First-principles data

According to DFT-LDA, Co1 Ta1 W2 [F-43m, cubic] (remark: not the ground state) has a net magnetic moment of 0.3 μB per atom.
According to r²SCAN, Co1 Cr2 O18 V6 [P-1, triclinic] has a net magnetic moment of 0.3 μB per atom.
At the DFT-LDA level, GdRh3B [Pm-3m] (-3.6% uniaxial strain along [001]) shows a net magnetic moment of 1.4 μB per atom. Experimentally, unstrained GdRh3B (cubic perovskite, Pm-3m) has a saturation moment per atom of 1.384 μB (powder, in a saturating field, SQUID magnetometry).
At the WC level, Au2 Cr1 O4 Sc1 [P-3m1, trigonal] shows a net magnetic moment of 0.4 μB per atom.
According to PBE+U, Cr4 Mg1 Mn3 O12 [Im-3, cubic] has a net magnetic moment of 1.1 μB per atom.
At the PBE+U level, Ag1 Cr1 O3 Rb1 [Pnma, orthorhombic] shows a net magnetic moment of 0.3 μB per atom.
At the GGA-PBE level, N1 Si1 Ti1 [I4₁md, tetragonal] shows a net magnetic moment of 0.2 μB per atom.
According to GGA-PBE, RuFe5Pt2 [Cmmm] (+0.75% shear strain between [100] and [010]) has a net magnetic moment of 1.7 μB per atom.
At the PBE+U level, RbLuV2O7 [P4/mmm] shows a net magnetic moment of 0.0 μB per atom.
According to GGA-PBEsol, Mg1 O4 Sr1 V1 [I4mm, tetragonal] has a net magnetic moment of 0.1 μB per atom.
According to GGA-PBE, Fe2 Ge1 Mn1 [R-3m, rhombohedral] (-1.5% isotropic strain within the (0001) plane) (remark: doubtful) has a net magnetic moment of 0.0 μB per atom. In experiments on unstrained Fe2 Ge1 Mn1 (alloy, P63/mmc), the saturation moment per atom is 1.375 μB (saturation magnetization).
According to GGA-PBEsol, Al1 Mn1 Ni1 Sn1 [F-43m, cubic] has a net magnetic moment of 0.9 μB per atom.
According to revTPSS, Ce1 Ni1 O4 Sr1 [I4mm, tetragonal] has a net magnetic moment of 0.3 μB per atom.
At the PW91 level, ordered Ni₃Ga₀.₅Al₀.₅ [P4/mmm, tetragonal] (under 1.5 GPa) shows a net magnetic moment of 0.2 μB per atom.
At the GGA-PBEsol level, Fe3 Sn1 [P6₃/mmc, hexagonal] (in the unit cell of Fe₃Ge) shows a net magnetic moment of 1.5 μB per atom. Experimentally, Fe3 Sn1 (P63/mmc) has a net moment of 1.7 μB/atom (at 2 K, by SQUID magnetometry, on a single crystal).
According to GGA-PBE, Co2 Fe3 Mn1 [P4/mmm, tetragonal] has a net magnetic moment of 2.1 μB per atom.
At the rev-vdW-DF2+U level, cubic perovskite KMnF3 [Pm-3m] (spins ferromagnetic) shows a net magnetic moment of 1.0 μB per atom.
At the PBE+U level, Cr2 F10 In1 K1 [Pmma, orthorhombic] shows a net magnetic moment of 0.0 μB per atom.
At the r2SCAN+rVV10 level, MnPS3 [C2/m] (+2.25% uniaxial strain along [010], other dimensions held) shows a net magnetic moment of 0.0 μB per atom.
At the SCAN level, gadolinium oxyselenide [P-3m1, trigonal] (-0.75% strain applied along the [0001] axis) shows a net magnetic moment of 2.8 μB per atom.
According to GGA-PBEsol, Li2 Ni1 S4 Ti1 [P2/m, monoclinic] (+2% strain applied along the [001] axis) has a net magnetic moment of 0.0 μB per atom.
According to DFT-LDA, manganese(II) chromite [F-43m, cubic] (+2% isotropic strain within the (001) plane) has a net magnetic moment of 0.9 μB per atom. In the lab, unstrained MnCr2O4 (spinel, Fd-3m) shows a saturation moment per atom of 0.166 μB (0 K).
At the GGA-PBEsol level, ordered MnS₀.₅Se₀.₅ [C2/m, monoclinic] (+1.6% strain applied along the [001] axis) shows a net magnetic moment of 0.0 μB per atom.
According to rSCAN, CsCl-type CoFe (under 3 GPa) has a net magnetic moment of 2.4 μB per atom. Experiment gives CoFe (CuZn type, Pm-3m) at ambient pressure a saturation moment per atom of 2.35 μB (0 K, ordered state).
At the GGA-PBEsol level, F4 Mg1 Mn1 [Cmmm, orthorhombic] shows a net magnetic moment of 0.8 μB per atom.
At the optB88-vdW+U level, Hf1 Nb1 O6 Ti1 [Imm2, orthorhombic] shows a net magnetic moment of 0.1 μB per atom.
At the LAK level, VSn2NbS8 [P2/m] shows a net magnetic moment of 0.2 μB per atom.
According to RPBE, Nb1 O4 Ti1 [I-4m2, tetragonal] (+1.2% isotropic strain within the (001) plane) has a net magnetic moment of 0.1 μB per atom.
At the GGA-PBEsol level, Al1 Mn2 Nb1 S6 [R3, rhombohedral] shows a net magnetic moment of 0.6 μB per atom.
At the r²SCAN level, Cr1 N2 Ta1 [P-6m2, hexagonal] (under 6 GPa) shows a net magnetic moment of 0.2 μB per atom.
According to PBE+U, α-VSO₅ [P4/n, tetragonal] (↑↓↑↓ spin stacking of (100) planes) has a net magnetic moment of 0.0 μB per atom.
According to HSE, Fe1 O3 Zr1 [R3c, rhombohedral] has a net magnetic moment of 0.0 μB per atom.